Calculated properties

We ran GW (G0W0 from r2SCAN) on BTe<sub>3</sub>O<sub>3</sub>F<sub>15</sub> (P6<sub>3</sub>/m) (+3% biaxial (0001) strain at constant perpendicular cell length) and found that its calculated E<sub>g</sub> (direct) is 9.151 eV.
We ran r2SCANh on Mg<sub>2</sub>ZrSnN<sub>4</sub> (magnesium zirconium tin nitride) (P2/m) and found that its calculated E<sub>g</sub> (direct) is 2.772 eV.
When C6Br3Cl3 (C2/c) is calculated with vdW-DF-C09, the calculated E<sub>g</sub> (direct) is 2.770 eV.
We ran HSE06 on ilmenite-type ZnTiO<sub>3</sub> (R-3) (+0.5% strain applied along the [0001] axis) and found that its calculated E<sub>g</sub> (direct) is 4.860 eV, its hole conductivity effective mass (directional harmonic mean) is 1.346 m₀, its strain-induced change in total energy is 0.102 meV atom⁻¹ and its tension-positive uniaxial stress is 1.110 GPa. In experiments on unstrained ZnTiO3 (R-3), the band gap is 3.1 eV.
When C<sub>2</sub>H<sub>2</sub>N<sub>4</sub>O<sub>12</sub> (P2<sub>1</sub>/c) is calculated with rVV10, the calculated E<sub>g</sub> (direct) is 3.730 eV.
We ran optB86b-vdW on Na2MgSnCl6 (R3) and found that its calculated E<sub>g</sub> (direct) is 3.655 eV.
We ran HSE06+D3(BJ) on C10H10Cl6IN2P (C2/m) and found that its calculated E<sub>g</sub> (direct) is 3.456 eV.
When ordered Mo<sub>0.75</sub>W<sub>0.25</sub>S<sub>3</sub> (Cm) is calculated with LC-ωPBE, the calculated E<sub>g</sub> (direct) is 6.013 eV and the median photon energy hν for optical transitions is 9.327 eV.
We ran r2SCAN on Al2In6P2Sb5As (Cm) and found that its calculated E<sub>g</sub> (direct) is 0.347 eV.
When ordered Cs<sub>1.5</sub>Rb<sub>0.5</sub>S (P-4m2) is calculated with SCAN+rVV10, the calculated E<sub>g</sub> (direct) is 2.198 eV.
We ran GW (G0W0 from HSE06) on Ga<sub>2</sub>BN<sub>3</sub> (Imm2) (under 5 GPa pressure) and found that its calculated E<sub>g</sub> (direct) is 4.782 eV.
When AuScBrI<sub>3</sub> (P1) is calculated with HSE06, the calculated E<sub>g</sub> (direct) is 3.368 eV.
We ran HSE06@PBE on ordered In<sub>0.75</sub>Al<sub>0.25</sub>P (Cm) and found that its calculated E<sub>g</sub> (direct) is 1.868 eV. Experiment gives In0.75Al0.25P (alloy, P63mc) a band gap of 2.05 eV (nanostructure, 300 K, cathodoluminescence).
We ran PBEsol on NaNbS2 (P-6m2) and found that its calculated E<sub>g</sub> (direct) is 1.530 eV.
When ordered Hf<sub>0.25</sub>Ti<sub>0.75</sub>O<sub>2</sub> (Immm) (-0.8% strain applied along the [100] axis) is calculated with PBEsol, the calculated E<sub>g</sub> (direct) is 2.190 eV.
When a sheet of ordered GeSe<sub>0.5</sub>Te<sub>0.5</sub> (in-plane ε<sub>xx</sub> = ε<sub>yy</sub> = +0.75%) is calculated with LDA, the calculated E<sub>g</sub> (direct) is 0.744 eV.